* H$_{2}$SO$_{4}$ [C2/c]: r2SCAN+D3(BJ) (remark: doubtful) lattice constant a 8.158 Å, lattice constant b 4.582 Å, lattice constant c 8.507 Å, shortest distance from O to its first shell of neighbours 0.995 Å [observed: a = 8.181, b = 4.696, c = 8.563 Å (113 K, diffraction, on the paper's own axes)]
* Pb2TeBr2 [C2/m]: r2SCAN+rVV10 lattice constant a 7.796 Å, lattice constant b 4.502 Å, lattice constant c 10.25 Å, density 6.696 g/cm³, mean distance to the nearest neighbour 3.087 Å, mean distance from Br to its 3 nearest neighbours 3.050 Å
* Al5P2As2Sb [Imm2], at 4 GPa: r2SCAN meta-GGA lattice constant a 3.966 Å, lattice constant b 3.968 Å, lattice constant c 27.96 Å, density 3.535 g/cm³, mean distance to the nearest neighbour 2.408 Å, shortest distance from P to its first shell of neighbours 2.365 Å
* BaMg$_{2}$As$_{2}$ (barium magnesium arsenide) [C2/m]: r2SCAN meta-GGA lattice constant a 7.759 Å, lattice constant b 4.481 Å, lattice constant c 7.755 Å, density 4.136 g/cm³, mean distance to the nearest neighbour 2.829 Å, mean distance from Ba to its 6 nearest neighbours 3.350 Å